Computed values

* tetragonal PbO [#129]: PBE+D3 formation energy -1.1 eV/atom [lab value: formation enthalpy -51.5 kcal/mol (litharge, 298 K)]
* kesterite-type SnZnCu2S4, on the r2SCAN structure: LC-ωPBE calculated band gap 6.0 eV
* trigonal MnBr2 [#164]: B3LYP (remark: it relaxed far from the starting structure) lattice constant a 3.964 Å, lattice constant c 10.912 Å [lab value: a = 3.868 Å (CdI2 type)]
* β-SrCN2 [R-3m]: r2SCANh calculated band gap 4.2 eV
* bixbyite In2O3 [Ia-3], on the r2SCAN structure: r2SCAN with spin-orbit coupling, by independent particles and with the shift to HSE06's gap, at long wavelengths refractive index 1.99, birefringence 0.000 [lab value: refractive index 2.05 (298 K, at photon energy near the band gap)]
* zinc-blende GaAs [F-43m]: vdW-DF2 elastic constant C33 76.8 GPa, elastic constant C44 40.9 GPa, elastic constant C66 40.9 GPa [lab value: C44 59.4 GPa (at room temperature, on a single crystal)]
* monoclinic V2CaO6 [#12], on the r2SCAN structure: an optimally tuned hybrid calculated least direct gap 5.25 eV
* phenacite-type Zn2GeO4: rVV10 volume 14 Å³/atom [lab value: volume 13.41 Å³/atom (diffraction)]
* rock-salt SrSe [Fm-3m]: PBE0 calculated band gap 3.8 eV [lab value: band gap 3.81 eV (NaCl type, single crystal, 2 K, indirect, X conduction band to Γ valence band)]
* tetragonal CdSiP2 [#122]: vdW-DF2 formation energy -0.2 eV/atom [lab value: formation enthalpy -108.8 kJ/mol]
* cubic Fe5Tb3O12 [#230]: B3LYP (remark: 4f moments left out) magnetic moment 0.2 μB/atom [lab value: saturation moment per atom 0.91 μB (garnet, 0 K)]
* matlockite-type BiOBr, on the r2SCAN+rVV10 structure: r2SCANh calculated band gap 3.1 eV [lab value: band gap 2.7 eV (matlockite, indirect, approximate value)]
* tetragonal NiLaO2 [#123]: vdW-DF3-opt2 bulk modulus 158 GPa
* rhombohedral Cr2Sr3O8 [#166]: LDA formation energy -2.8 eV/atom
* α-Ta2C: RPBE lattice constant a 3.136 Å, lattice constant c 4.984 Å [lab value: a = 3.094, c = 4.918 Å]
* monoclinic KAsSe2 [#9], on the r2SCAN+rVV10 structure: G0W0 from r2SCAN calculated band gap 2.8 eV
* ThCr2Si2-type Pd2LaAs2: optB86b-vdW formation energy -0.9 eV/atom
* tetragonal PdCs2Se8 [#142]: PBE0 formation energy -0.6 eV/atom
* orthorhombic NiLuC2 [#38]: HSE06+D3 volume 11 Å³/atom
* tetragonal CsAuCl3 perovskite [I4/mmm]: HSE06, corrected for spin-orbit coupling calculated band gap 1.8 eV
* dhcp La: PBE volume 37 Å³/atom [lab value: volume 37.42 Å³/atom (diffraction)]
* hexagonal GaN: PBE volume 12 Å³/atom [lab value: volume 11.52 Å³/atom (diffraction)]
* hexagonal perovskite Nb4Ba5O15: LDA calculated band gap 2.7 eV [lab value: band gap 3.85 eV (layered perovskite)]
* orthorhombic FeLa4Sb2S10 [#57]: r2SCAN+D4 lattice constant a 15.055 Å, lattice constant b 7.643 Å, lattice constant c 13.296 Å [lab value: a = 15.066, b = 7.59, c = 13.341 Å (293 K, diffraction, on the paper's own axes)]
* Ga4SnS7 [Pc]: OFR2 lattice constant a 7.256 Å, lattice constant b 6.373 Å, lattice constant c 12.440 Å, cell angle β 106.50 degrees [lab value: a = 7.269, b = 6.361, c = 12.408 Å (293 K, X-ray diffraction, on the paper's own axes)]
* berthierite (FeSb2S4): optB86b-vdW spin moment of Fe 0.00 μB
* orthorhombic ZnSiN2, on the r2SCAN structure: mBJ calculated band gap 4.5 eV
* hexagonal Hg3AsS4Cl [#186]: MS2 lattice constant a 7.452 Å, lattice constant c 9.424 Å [lab value: a = 7.45, c = 9.022 Å (single crystal, 293 K, single-crystal X-ray diffraction)]
* A15 IrCr3: LAK (remark: in its own antiferromagnetic order) magnetic moment 0.0 μB/atom
* tetragonal Pb2RbBr5 [#140]: LDA lattice constant a 8.212 Å, lattice constant c 13.958 Å [lab value: a = 8.43, c = 14.5 Å (K3_4)]
* cubic V4AlS8 [#216]: LAK formation energy -1.2 eV/atom
* trigonal BiTeI [#156]: r2SCANh static dielectric constant 26